According to DFT-r2SCAN, orthorhombic Rb$_{3}$CrS$_{4}$ (Cmc2$_{1}$, no. 36) has a V/N of 31.2 Å^3/atom. At the r²SCAN+rVV10 level, monoclinic Ba$_{2}$VSeS$_{4}$ (C2/m, no. 12) shows a V/N of 27.2 Å^3/atom. According to r²SCAN+rVV10, trigonal Rb$_{3}$Au$_{2}$I (P-3m1, no. 164) has a V/N of 42.9 Å^3/atom. At the DFT-r2SCAN level, monoclinic Ba(O$_{2}$)$_{3}$ (C2/c, no. 15) shows a V/N of 16.3 Å^3/atom. At the r²SCANh level, NaZnN (Cmme) shows a V/N of 14.9 Å^3/atom. According to r²SCAN+rVV10, orthorhombic Li$_{2}$SiTeO$_{6}$ (C222$_{1}$, no. 20) has a V/N of 9.9 Å^3/atom. According to DFT-r2SCAN, Hf2Ni4Be13 (C2/m) has a V/N of 9.7 Å^3/atom. According to DFT-r2SCAN, hexagonal RbBaGdH$_{6}$ (P-6, no. 174) has a V/N of 15.8 Å^3/atom. At the DFT-PBE level, Mg4Bi3 (R3c) shows a V/N of 26.6 Å^3/atom. According to DFT-r2SCAN, rhombohedral Ba$_{2}$GdBiO$_{6}$ (R-3, no. 148) has a V/N of 16.2 Å^3/atom. According to DFT-r2SCAN, monoclinic Ba$_{2}$Fe$_{2}$O$_{5}$ (C2/c, no. 15) has a V/N of 16.5 Å^3/atom. At the r²SCAN+U level, monoclinic V$_{4}$O$_{5}$ (C2/m, no. 12) shows a V/N of 10.1 Å^3/atom. At the r²SCAN+rVV10 level, Zr2FeP2 (P21/m) shows a V/N of 16.4 Å^3/atom. According to DFT-r2SCAN, cubic Ti$_{6}$OsSi (Pm-3, no. 200) has a V/N of 15.7 Å^3/atom. At the r²SCAN+rVV10 level, monoclinic SrBe(OH)$_{4}$ (C2, no. 5) shows a V/N of 8.7 Å^3/atom. In experiments on SrBe(OH)4 (I41/acd), the volume is 9.79 Å³/atom (293 K, diffraction). At the DFT-PBE level, orthorhombic NdLuO$_{3}$ (Pnma, no. 62) shows a V/N of 14.6 Å^3/atom. According to DFT-r2SCAN, TiMn2Pt (F-43m) has a V/N of 15.2 Å^3/atom. According to r²SCAN+rVV10, alpha-MoCl$_{3}$ (C2/m, no. 12) has a V/N of 22.7 Å^3/atom. In experiments on MoCl3 (C2/m), the volume is 22.22 Å³/atom (diffraction). According to DFT-HSE06, orthorhombic Lu$_{2}$BiO$_{3}$F$_{3}$ (Imm2, no. 44) has a V/N of 13.6 Å^3/atom. According to DFT-r2SCAN, tetragonal CaEuS$_{2}$ (P4/mmm, no. 123) has a V/N of 24.3 Å^3/atom. At the DFT-HSE06 level, Aurivillius-phase BaBi$_{2}$Nb$_{2}$O$_{9}$ shows a V/N of 13.6 Å^3/atom. According to r²SCAN+rVV10, orthorhombic K$_{2}$CuNbS$_{4}$ (Fddd, no. 70) has a V/N of 25.5 Å^3/atom. Experiment gives it a volume of 26.50 Å³/atom (diffraction). According to DFT-PBE, monoclinic CaPb$_{2}$TeO$_{6}$ (P2$_{1}$/c, no. 14) has a V/N of 14.9 Å^3/atom. At the DFT-r2SCAN level, GdRh4Cd5 (P4/m) shows a V/N of 17.8 Å^3/atom. According to DFT-HSE06, cubic NaClO$_{4}$ (P-43m, no. 215) has a V/N of 14.0 Å^3/atom. As measured, NaClO4 (Cmcm) has a volume of 13.58 Å³/atom (diffraction). At the DFT-r2SCAN level, YHfSn (Pnma) shows a V/N of 25.8 Å^3/atom. At the DFT-r2SCAN level, tetragonal Lu$_{2}$Ge$_{2}$O$_{7}$ shows a V/N of 12.6 Å^3/atom. When Lu2Ge2O7 (P41212) is measured, the volume is 12.57 Å³/atom (diffraction). At the DFT-HSE06 level, Mn2(BF4)F3 (C2) shows a V/N of 13.3 Å^3/atom. At the DFT-r2SCAN level, monoclinic Cs$_{2}$CoVO$_{5}$ (P2$_{1}$, no. 4) shows a V/N of 20.6 Å^3/atom. According to DFT-PBE, cubic ScCo$_{2}$B (Fm-3m, no. 225) has a V/N of 10.9 Å^3/atom. At the DFT-r2SCAN level, Si3O4BrCl3 (C2) shows a V/N of 29.3 Å^3/atom. At the r²SCAN+U+rVV10 level, orthorhombic RhO(OH) (Cmc2$_{1}$, no. 36) (non-spin-polarized) shows a V/N of 9.3 Å^3/atom.